crystal  space group  system  theory  average volume per atom [Å³ per atom]  experimental value
CuY3Se6  P-1  -  r2SCAN  25.3  -
Y2ScInO  P4/mmm  -  OFR2  20.0  -
CoFeTiSi  F-43m  +0.75% (001) biaxial strain  PBEsol  11.4  -
SrGeP2  I-42d  -  SevenNet-0 (machine-learned potential)  24.2  -
CrB4  Immm  -  vdW-DF3-opt1  7.4  volume = 7.45 Å³/atom (diffraction)
GaCd2AgTe4  I-42m  -  HSE06  33.1  -
ordered ZnS0.25Se0.75  P3m1  -  optB86b-vdW  22.2  -
bcc V  -  -  PET-MAD-S 1.6 (machine-learned potential)  13.5  volume = 13.88 Å³/atom (diffraction)